Calculated properties

compound; space group; case; functional; electronic permittivity; measured
orthorhombic CuGeO3; Pmma; on the r2SCAN+U+rVV10 structure; r2SCAN+U+rVV10 with independent particles and G0W0's gap; 3.59; electronic permittivity 3.5 (along x, axis labelled x in source)
zabuyelite (Li2CO3); C2/c; -; HSEsol; 2.31; -
cubic SrTiO3; Pm-3m; at the r2SCAN+D4 geometry; r²SCAN; 5.63; electronic permittivity 5.1 (cubic perovskite, single crystal, ellipsometry)
orthorhombic DyFeO3; -; -; B3LYP; 5.30; -